First-principles data

| formula | space group | theory | volume [Å³/atom] | lab value |
|---|---|---|---|---|
| gamma-TiCu | - | EAM (force field) | 14.8 | volume 14.22 Å³/atom (diffraction) |
| Li4Sn3GeN4O4 | P1 | MACE-MPA-0 (machine-learned potential) | 13.0 | - |
| GaAl6 | C2/m, monoclinic | MACE-MPA-0 (machine-learned potential) | 16.6 | - |
| Ti2GeO6 | C2 | MACE-MPA-0 (machine-learned potential) | 18.2 | - |
| GaIn4Sb5 | Imm2 | DFT-r2SCAN | 33.9 | - |
| alpha-dititanium trioxide | - | MACE-MPA-0 (machine-learned potential) | 10.6 | volume 10.53 Å³/atom (diffraction) |
| columbium | Im-3m, cubic | DFT-r2SCAN | 18.3 | volume 18.07 Å³/atom (diffraction) |
| Cr2In | I4/mmm, tetragonal | SevenNet-l3i5 (machine-learned potential) | 14.5 | - |
| NaLi2CuTiSe4 | P-42m, tetragonal | DFT-PBE | 25.3 | - |
| Ta3Mo | P4/mmm, tetragonal | MACE-MPA-0 (machine-learned potential) | 17.5 | - |
| tetragonal hafnium(IV) oxide | - | DFT-PBE | 11.2 | HfO2 (P21/c): volume 11.53 Å³/atom (diffraction) |
| Rb2O6IBr | R3m | r2SCAN+D4 | 18.1 | - |
| Pt2CoNiGa3Al3 | Pm, monoclinic | PET-OMat-S (machine-learned potential) | 15.2 | - |
| CrB-type strontium monosilicide | Cmcm, orthorhombic | PET-OMat-S (machine-learned potential) | 27.9 | volume 27.64 Å³/atom (diffraction) |
| Pb2GeSi3C3Sn3 | Cm, monoclinic | DFT-PBE | 22.3 | - |
| Mn2B | I4/mcm | PET-MAD-S 1.6 (machine-learned potential) | 8.6 | volume 9.29 Å³/atom (diffraction) |